Simulation summary

| formula | symmetry | system | functional | remark | result | experimental value |
|---|---|---|---|---|---|---|
| rhombohedral PbRe2O6 (lead rhenium oxide) | R-3m | +1.2% uniaxial strain along [0001] | PBE | - | mean transverse strain -0.004 % | - |
| InN (indium nitride) | - | +1% biaxial strain in the (0001) plane | LDA | doubtful: it includes the strain energy of another functional's geometry | energy relative to the unstrained cell 4.393 meV/atom | - |
| orthorhombic TiPtSi2 (titanium platinum silicide) | Pmn21 | - | MACE-MPA-0 (machine-learned potential) | - | shear modulus (Hill average) 24.76 GPa; Young's modulus (Hill average) 70.33 GPa; Poisson's ratio (Hill average) 0.420; longitudinal speed of sound in a polycrystal 4.555 km/s; transverse speed of sound in a polycrystal 1.691 km/s; elastic Debye temperature 235.2 K | - |
| VMo2N3 | P-6m2 | +1.6% biaxial strain in the (11-20) plane | PET-OMat-S (machine-learned potential) | - | energy relative to the unstrained cell 11.46 meV/atom; mean in-plane stress, positive in tension 11.50 GPa | - |
| GeHf5N8 | Pm | - | PBE | doubtful | mean electron mass 0.45 m_e | - |
| monoclinic HfZr2TiO8 (hafnium zirconium titanium oxide) | Cm | +0.75% biaxial strain in the (010) plane | r2SCAN | - | lattice constant a 11.20 Å; lattice constant b 3.934 Å; lattice constant c 7.945 Å; density 5.447 g/cm³; mean distance to the nearest neighbour 2.013 Å; shortest distance from Ti to its first shell of neighbours 1.937 Å | - |
| WMo3Te8 | Pmm2 | - | LDA | doubtful | hole mass (harmonic mean over directions) 1.495 m_e | - |
| rhombohedral InGaAs2 (indium gallium arsenide) | R-3m | - | PW91+SOC | - | density of states within about 0.2 eV of the Fermi level 0.561 states/eV per atom; mean Fermi velocity 7.381 10⁵ m/s | - |
| tetragonal SnSi2 (tin silicide) | I-4m2 | +0.8% biaxial strain in the (110) plane | LDA | - | volume 24.1 Å³/atom | - |
| rhombohedral Cr3MoO12 (chromium molybdenum oxide) | R-3 | - | PBE | - | volume 12.5 Å³/atom | - |
| Sn4SSe5Te2 | P3m1 | +1% biaxial strain in the (0001) plane | PBE+D3(BJ) | doubtful | energy relative to the unstrained cell 1.281 meV/atom | - |
| orthorhombic CrFe3Ge8 (chromium iron germanide) | C222 | - | LDA | - | density 8.182 g/cm³; mean distance to the nearest neighbour 2.467 Å; lattice constant a 4.842 Å; lattice constant b 8.193 Å; lattice constant c 8.191 Å; mean distance from the Cr site to its 10 nearest neighbours 2.486 Å | - |
| tetragonal CoAgAl intermetallic | I4mm | -1.6% uniaxial strain along [001] | r2SCAN | doubtful | density of states within about 0.2 eV of the Fermi level 0.442 states/eV per atom | - |
| tetragonal CdAlInTe4 (cadmium aluminum indium telluride) | I-4 | - | PBE | - | calculated band gap 1.25 eV | - |
| trigonal NbMoSe3Te | P3m1 | - | PBE+D3(BJ) | - | density 7.133 g/cm³; mean distance to the nearest neighbour 2.594 Å; lattice constant a 3.399 Å; lattice constant c 25.74 Å; mean distance from the Nb site to its 6 nearest neighbours 2.632 Å | - |
| beta-GaSe | P63/mmc | +2.4% biaxial strain in the (0001) plane, other dimensions held | HSE06 | - | calculated smallest direct gap 1.215 eV | unstrained GaSe (P63/mmc): smallest direct gap 1.97 eV (powder, diffuse reflectance) |
| tetragonal FeRu intermetallic | P4/mmm | -1% uniaxial strain along [100] | PBEsol | doubtful | volume 11.6 Å³/atom | - |
| trigonal ZrTa3Nb4N8 (zirconium tantalum niobium nitride) | P3m1 | at 3 GPa | MS2 | - | density of states within about 0.4 eV of the Fermi level 0.221 states/eV per atom | - |
| alpha-Cr2O3 | - | - | SevenNet-0 (machine-learned potential) | not the ground state | volume 10.3 Å³/atom | volume 9.62 Å³/atom (diffraction) |
| orthorhombic TaNb4 intermetallic | Fmmm | on the lattice of TaMo4 | PBE | - | mean distance to the nearest neighbour 2.742 Å; mean distance from the Nb site to its 8 nearest neighbours 2.759 Å | - |
| orthorhombic Pb2ZrTiO6 (lead zirconium titanium oxide) | Pmm2 | - | PBEsol+U | doubtful | hole mass (harmonic mean over directions) 0.521 m_e | - |
| tetragonal Ga7AlN8 (gallium aluminum nitride) | P-4m2 | - | PBE | - | calculated band gap 2.09 eV | - |
| rhombohedral SrTa2V2O11 (strontium tantalum vanadium oxide) | R-3m | - | PBE+U | - | lattice constant a 5.622 Å; lattice constant c 27.30 Å | - |
| tetragonal Fe4CoNi3 intermetallic | P4mm | +2.4% biaxial strain in the (100) plane | PBEsol | - | net moment 1.68 μB/atom | - |